C13H9MnNO5 (Imma): calculated and measured properties

### Volume
| source | value | notes |
|---|---|---|
| r2SCAN+rVV10 | 11.15 Å³/atom | calculated |
| experiment | 11.56 Å³/atom | 173 K, diffraction |